Within PET-OMat-S (machine-learned potential), AlCuRu [I4mm, no. 107] (in the NiCuAl lattice) (remark: without LO-TO splitting) is found to have a highest optical phonon frequency at Γ of 349 cm^-1. Within PET-OMAD-S (machine-learned potential), AlB2-type zirconium diboride [P6/mmm, no. 191] is found to have a C$_{44}$ of 222.7 GPa, a max. Γ phonon freq. (computed cell) of 739.5 cm^-1, an isotropic Poisson ratio (VRH) of 0.151, a polycrystalline longitudinal sound velocity of 8.885 km/s, an isotropic aggregate V$_{S}$ of 5.698 km/s and a Debye temperature (elastic) of 862.6 K. In experiments on it, the C44 is 247.5 GPa (single crystal, 300 K), the Poisson's ratio is 0.11 (polycrystal) and the Debye temperature is 585 K (calorimetric, low temperature, acoustic modes only convention, low-temperature heat capacity). Within rigid-ion Morse (force field), ordered Mg$_{0.5}$Zn$_{0.5}$O [P4/mmm, no. 123] is found to have a mean atomic volume of 9.3 Å^3/atom. tetragonal platinum monosulfide (under an applied pressure of 7.5 GPa) was studied in PBEsol, where its volumetric strain equals -4.783 %.